Formula & Space group & Case & Theory & Remark & Result & measured \\
\hline
PbSn$_{3}$Co$_{2}$ & Fmm2, No. 42 & - & optB86b-vdW & - & mean atomic volume 18.8 A^3/atom & - \\
ScYN$_{2}$ & C2/m, No. 12 & -3% uniaxial strain along [010] & r2SCAN meta-GGA & - & calculated minimum vertical band gap 0.860 eV & - \\
CrPtNi6 & P4/mmm & - & r2SCAN meta-GGA & - & magnetic moment 0.34 μB/atom & - \\
Al$_{5}$Mn$_{2}$Sc & I4/mmm, No. 139 & - & DFT (PBEsol) & - & D(E) averaged from about 0.4 eV below to about 0.4 eV above E$_{F}$ 0.444 states/eV per atom; max. atomic spin moment m$_{s}$ 2.201 μ_B; magnetocrystalline anisotropy energy (MAE, easy axis positive) 0.092 meV per atom; magnetocrystalline anisotropy energy density (positive for an easy axis) 0.989 MJ/m³; M$_{orb}$ for the most magnetic atomic species 0.022 μ_B & - \\
MoCr2InB4 & Pmmm & - & r2SCAN meta-GGA & - & D(E) averaged from about 0.2 eV below to about 0.2 eV above E$_{F}$ 0.490 states/eV per atom & - \\
Cd$_{2}$Cu$_{2}$Mg$_{3}$P$_{4}$ & P-3m1, No. 164 & - & DFT (PBEsol) & - & D(E) averaged from about 0.4 eV below to about 0.4 eV above E$_{F}$ 0.080 states/eV per atom & - \\
NbVZrSb & I4/mmm, No. 139 & - & r2SCAN meta-GGA & - & mean atomic volume 18.8 A^3/atom & - \\
Mo$_{2}$Ta$_{3}$Nb$_{4}$ & P-3m1, No. 164 & - & r2SCAN meta-GGA & - & unit cell dimension a 4.644 Å; unit cell dimension c 8.374 Å; mass density 11.75 g/cm^3; average distance from each atom to its closest neighbor 2.763 Å; minimum first-shell coordination distance d$_{min}$ of Nb 2.771 Å; maximum first-shell Nb–neighbour separation r$_{max}$ 2.862 Å & - \\
Ni$_{4}$TiZrHfAs$_{3}$P & Pm, No. 6 & - & rev-vdW-DF2 & doubtful: the average over energy may be far from the value at the Fermi level itself, and can even change the other way & D(E) averaged from about 0.4 eV below to about 0.4 eV above E$_{F}$ 0.419 states/eV per atom & - \\
In$_{5}$RuHf & P4/mmm, No. 123 & - & HSE06 hybrid DFT & - & calculated energy band gap 0.00 eV & - \\
C$_{18}$H$_{8}$N$_{4}$O$_{2}$ & C2/m, No. 12 & - & rVV10 & - & mean atomic volume 9.6 A^3/atom & volume 10.04 Å³/atom (296 K, diffraction) \\
MgGeO$_{3}$ & Pnma, No. 62 & on the lattice of MgSiO3 & r2SCAN meta-GGA & - & calculated minimum vertical band gap 5.385 eV & unstrained MgGeO3 (Pbca): optical gap 5.68 eV (polycrystal, 295 K, diffuse reflectance) \\
SrNa2SiTe4 & I222 & - & r2SCAN meta-GGA & - & electron effective mass m* 0.39 m_e & - \\
Al$_{4}$NiCoO$_{8}$ & F-43m, No. 216 & - & r2SCAN meta-GGA & not the ground state & mean atomic volume 9.4 A^3/atom & - \\
PdRh$_{6}$Fe & Pmm2, No. 25 & - & DFT (PBEsol) & not the ground state & E$_{f}$ 0.04 eV per atom & - \\
HgZn$_{5}$Se$_{3}$Te$_{3}$ & P3m1, No. 156 & +4.5% shear strain between [11-20] and [1-100] & r2SCAN meta-GGA & - & strain energy per atom 3.670 meV per atom; σ$_{shear}$ 1.003 GPa & - \\